r2SCAN run on CuSb3(PO4)6 [R3] finished: m_h* (ab plane) = 24 m₀, m*_h,∥c = 16 m₀
r2SCAN+rVV10 run on C4H10CuIN2 [C2/m] finished: mean atomic volume = 9.7 Å³ per atom [observed: volume = 10.12 Å³/atom (150 K, diffraction)]
r2SCAN+U run on K6Co2O7 [P21/c] finished: average electron effective mass = 41.00 m₀
r2SCAN+rVV10 run on Y6ZnSe4 [Cmcm] finished: 4d-projected electron count per Y site in the occupied bands = 2.2, E_F-referenced center of mass of the occupied Y 4d partial DOS = -2.73 eV, 3d-projected electron count per Zn site in the occupied bands = 9.9, E_F-referenced center of mass of the occupied Zn 3d partial DOS = -7.03 eV, 4p-projected electron count per Se site in the occupied bands = 4.6, E_F-referenced center of mass of the occupied Se 4p partial DOS = -5.09 eV
r2SCAN run on Li3Nb4O12 [P1] finished: average Bader volume of Li = 3.1 Å3, average Bader volume of Nb = 9.1 Å3, average Bader volume of O = 14.1 Å3
r2SCAN run on Sr2MnTe2F2 [P-4m2] finished: energy separation to the next valence band of the same spin = 0.35 eV
r2SCAN run on TiNiRhGa [I-4m2] finished: mean atomic volume = 13.3 Å³ per atom
r2SCAN run on chalcopyrite TlCuSe2 finished: average net Bader charge per Tl atom = 0.70 e, average net Bader charge per Cu atom = 0.44 e, average net Bader charge per Se atom = -0.57 e
r2SCAN+rVV10 run on Ag2SnSbSe4 [I4/mmm] finished: size of the Sb NMR quadrupolar coupling C_Q = 32.5 MHz, highest Sb NQR frequency = 9.76 MHz
r2SCAN run on TaCoRhCu [Pmmm] finished: 3d-projected electron count per Cu site in the occupied bands = 9.6, E_F-referenced center of mass of the occupied Cu 3d partial DOS = -3.66 eV
r2SCAN run on VIrGe [F-43m] finished: minimum iridium–germanium bond distance d_min = 2.51 Å, minimum vanadium–iridium bond distance d_min = 2.51 Å
r2SCAN run on TiCo2Cu [Fm-3m] finished: mean atomic volume = 12.1 Å³ per atom